Simulation summary

When Mg [Fm-3m] is calculated with revPBE, the density of states N(E) averaged over approximately EF ± 0.2 eV is 0.471 states/eV per atom.
When beta-cristobalite SiO₂ [I-42d] (biaxial ε∥ = +1%, (001) plane) is calculated with PBE+D4, the volume per atom is 15 A^3/atom. When unstrained SiO2 (P3221) is measured, the volume is 12.58 Å³/atom (298 K, diffraction).
We ran HSEsol on ordered CsCl₀.₅Br₀.₅ [P4mm] and found that its computed minimum direct band gap is 5.455 eV.
We ran GGA-PBEsol on ordered TiSn₀.₅Ge₀.₅O₄ [Cmm2] and found that its compression modulus is 222 GPa.
When CaMgAsI [Pmm2] (+0.5% biaxial strain in the (001) plane) is calculated with MACE-MPA-0 (machine-learned potential), the strain energy is 0.184 meV atom⁻¹ and the mean in-plane normal stress in the tension-positive convention is 0.159 GPa.
When ordered Sc₀.₇₅In₀.₂₅N [C2/m] is calculated with r²SCAN, the average distance from the In site to its 6 nearest neighbors is 2.323 Å.
When ordered In₀.₅Al₀.₅N [Pna2₁] (+1% uniaxial deformation along [010]) is calculated with GLLB-SC, the computed minimum direct band gap is 2.858 eV. Experimentally, In0.5Al0.5N (alloy, wurtzite, P63mc) has an optical gap of 2.56 eV (film, sputtered on sapphire, degenerate n-type 10^20-10^21 cm-3, Burstein-Moss shifted).
When Ni₂Pd₂Pt₃ [R3m] is calculated with EAM (force field), the volume per atom is 14 A^3/atom.